{"compound": "Co5InAl4", "space_group": "P4/mmm", "system": "(101) surface, 5.6 Å film", "method": "GGA-PBEsol", "magnetic moment per atom [Bohr magnetons per atom]": 0.31}
{"compound": "K₂OsBr₆ (001) surface", "space_group": "C2/m", "system": "thickness t = 17.8 Å", "method": "HSE06 hybrid DFT", "magnetic moment per atom [Bohr magnetons per atom]": 0.22}
{"compound": "Mn₃Si (100) surface", "space_group": "Pmmn", "system": "thickness t = 8.2 Å", "method": "r2SCAN meta-GGA", "magnetic moment per atom [Bohr magnetons per atom]": 1.76}
{"compound": "VSnS₄ (001) surface", "space_group": "P2₁/c", "system": "thickness t = 6.2 Å", "method": "vdW-DF-cx", "magnetic moment per atom [Bohr magnetons per atom]": 0.16}
{"compound": "γ′-TaCo₃ (311) surface", "system": "thickness t = 4.3 Å", "method": "GGA-PBEsol", "magnetic moment per atom [Bohr magnetons per atom]": 0.55}
{"compound": "Fe₄Se₃S₃", "space_group": "R32", "method": "DFT-LDA", "magnetic moment per atom [Bohr magnetons per atom]": 0.15}
{"compound": "TiNi3Al4", "space_group": "I4/mmm", "system": "(100) surface, 5.8 Å film", "method": "HSE06 hybrid DFT", "magnetic moment per atom [Bohr magnetons per atom]": 0.30}
{"compound": "FeCo3Ni3", "space_group": "R3m", "method": "r2SCAN meta-GGA", "magnetic moment per atom [Bohr magnetons per atom]": 1.50}
{"compound": "rutile VO2", "space_group": "P42/mnm", "method": "rSCAN", "magnetic moment per atom [Bohr magnetons per atom]": 0.33}
{"compound": "Co3Cu", "space_group": "P4/mmm", "method": "GGA-PBEsol", "magnetic moment per atom [Bohr magnetons per atom]": 1.20}
{"compound": "MnCo₃B₂ (110) surface", "space_group": "Fmm2", "system": "thickness t = 5.4 Å", "method": "GGA-PBEsol", "magnetic moment per atom [Bohr magnetons per atom]": 0.86}
{"compound": "CoC₄N₂H₄Cl₂", "space_group": "Cmmm", "system": "two-dimensional crystal, 2 layers thick", "method": "HISS", "magnetic moment per atom [Bohr magnetons per atom]": 0.23}
{"compound": "KRuO₃ (010) surface", "space_group": "P2₁/c", "system": "thickness t = 8.2 Å", "method": "r2SCAN meta-GGA", "remark": "doubtful: two programs disagree under PBEsol", "magnetic moment per atom [Bohr magnetons per atom]": 0.20}
{"compound": "Pd5Au7", "system": "(100) film, about 13 Å thick ({10-12} on the underlying hexagonal axes), with Ni for the outermost Au", "method": "r2SCAN meta-GGA", "magnetic moment per atom [Bohr magnetons per atom]": 0.12}
{"compound": "UNI", "space_group": "P4/nmm", "method": "rVV10+SOC", "magnetic moment per atom [Bohr magnetons per atom]": 0.57}
{"compound": "CsGdTe4", "space_group": "P4/nbm", "method": "PBEsol+U+SOC", "magnetic moment per atom [Bohr magnetons per atom]": 1.17}
{"compound": "Co₄PdNi₂", "space_group": "Cm", "method": "r2SCAN meta-GGA", "magnetic moment per atom [Bohr magnetons per atom]": 1.31}
{"compound": "Fe5As", "space_group": "Cmmm", "system": "(010) surface, 11.8 Å film", "method": "r2SCAN meta-GGA", "magnetic moment per atom [Bohr magnetons per atom]": 2.31}
{"compound": "MnCo₅", "space_group": "P4/mmm", "method": "TASK", "remark": "doubtful", "magnetic moment per atom [Bohr magnetons per atom]": 2.07}
{"compound": "FeCo₄Ni", "space_group": "P3m1", "method": "HSE12", "remark": "doubtful: the run may have ended in a false, metastable or unconverged electronic or spin state", "magnetic moment per atom [Bohr magnetons per atom]": 1.91}
{"compound": "Mn2Pt5Zn", "system": "(100) film, about 8 Å thick ({110} on the underlying cubic axes), with V for the outermost Mn", "method": "BEEF-vdW", "magnetic moment per atom [Bohr magnetons per atom]": 0.82}
{"compound": "RuCo6", "space_group": "R-3", "system": "(10-11) surface, 4.1 Å film", "method": "r2SCAN meta-GGA", "magnetic moment per atom [Bohr magnetons per atom]": 1.92}
{"compound": "ReCr2O6", "space_group": "P42/mnm", "method": "PBEsol+U", "magnetic moment per atom [Bohr magnetons per atom]": 0.78}
{"compound": "MnFeAl2", "space_group": "I-4m2", "method": "HISS", "magnetic moment per atom [Bohr magnetons per atom]": 1.47, "experiment": "MnFeAl2 (alloy, Pm-3m): saturation moment per atom 0.44 μB (2 K, SQUID)"}
{"compound": "BaMnAs₂O₈ (100) surface", "space_group": "C2/m", "system": "thickness t = 12.1 Å", "method": "r2SCAN+rVV10", "remark": "not the ground state", "magnetic moment per atom [Bohr magnetons per atom]": 0.14}
{"compound": "Sc2MnRh3", "space_group": "Cmmm", "method": "HSEsol", "magnetic moment per atom [Bohr magnetons per atom]": 0.77}
{"compound": "Fe₂Co₃Ni₄ (001) surface", "space_group": "C2/m", "system": "thickness t = 10.5 Å", "method": "r2SCAN+rVV10", "magnetic moment per atom [Bohr magnetons per atom]": 1.58}
{"compound": "Fe₃Sn", "system": "(101̄0) thin film, about 9 Å thick, with gallium in place of the outermost tin", "method": "GGA-PBEsol", "magnetic moment per atom [Bohr magnetons per atom]": 1.64}
{"compound": "Ti₂Au₃ (100) surface", "space_group": "P4/nmm", "system": "thickness t = 11.8 Å", "method": "GGA-PBEsol", "magnetic moment per atom [Bohr magnetons per atom]": 0.10}
{"compound": "Cs₂NaTiBr₆ (110) surface", "space_group": "Fm3̄m", "system": "thickness t = 15.4 Å", "method": "GGA-PBEsol", "magnetic moment per atom [Bohr magnetons per atom]": 0.10}
{"compound": "RbCrVCl6", "system": "(11-20) film, about 9 Å thick, with Br for the outermost Cl", "method": "HSE06 hybrid DFT", "magnetic moment per atom [Bohr magnetons per atom]": 0.67}
{"compound": "K2NiF4-type K2CoF4", "space_group": "I4/mmm", "system": "(001) surface, 13.0 Å film", "method": "DFT-LDA", "magnetic moment per atom [Bohr magnetons per atom]": 0.43}